DFT results

We ran hybrid DFT (HSE06) on BaRhBiO6 (P-31c, no. 163) and found that its computed band gap E_g is 1.3 eV.

We ran HISS+SOC on CsZn2I5 (C2, no. 5) and found that its computed band gap E_g is 4.2 eV.

We ran DFT (r2SCAN) on V3CdN2 (P6_3/mmc, no. 194) and found that its computed band gap E_g is 0.0 eV.

When NaCaLaBr6 (P3, no. 143) (in the NaSrLaBr6 lattice) is calculated with r2SCAN+rVV10, the computed band gap E_g is 3.6 eV.

When Mg6Pd2AlGa (Pmm2, no. 25) (-1% [010] uniaxial strain) is calculated with LAK, the computed band gap E_g is 0.0 eV.

When HfWTi2Si4 (Pmm2, no. 25) is calculated with MS-B86bl, the computed band gap E_g is 0.0 eV.

When YPd (Cmcm, no. 63) (in the YCu lattice) is calculated with hybrid DFT (HSE06), the computed band gap E_g is 0.0 eV.

We ran DSH on Cs2InH5 (P4/mmm, no. 123) (-1% [110] uniaxial strain) and found that its computed band gap E_g is 3.7 eV.

When gamma-CsPbI3 (Pnma) (-0.75% biaxial strain in the (001) plane) is calculated with M06-SX, the computed band gap E_g is 3.5 eV.

When SrPbCl6 (R-3m) (on the lattice of SrPtCl6) is calculated with r2SCAN+rVV10, the computed band gap E_g is 0.9 eV.

We ran SOGGA11 on wurtzite ZnSe (P63mc) (+1.5% uniaxial strain along [11-20]) and found that its computed band gap E_g is 1.8 eV. In experiments on unstrained ZnSe (wurtzite, P63mc), the band gap is 2.8 eV (300 K, direct).

When titanium(IV) selenide (P6_3mc, no. 186) (pressurized to 4 GPa) is calculated with HSE06+D3(BJ), the computed band gap E_g is 0.0 eV. As measured, TiSe2 (P-3m1) at ambient pressure has a band gap of 0.07 eV.

When MoWN4 (P-6m2) (+3% biaxial strain in the (11-20) plane, other dimensions held) is calculated with hybrid DFT (HSE06), the computed band gap E_g is 1.4 eV.

We ran DFT (PBEsol) on Au2NbSe (R-3m, no. 166) and found that its computed band gap E_g is 0.0 eV.

When Sr4Hg5La (P4/mmm, no. 123) is calculated with hybrid DFT (HSE06), the computed band gap E_g is 0.0 eV.

When Na3InCl6 (R3, no. 146) (pressurized to 3 GPa) is calculated with DD-r2SCANH, the computed band gap E_g is 7.4 eV.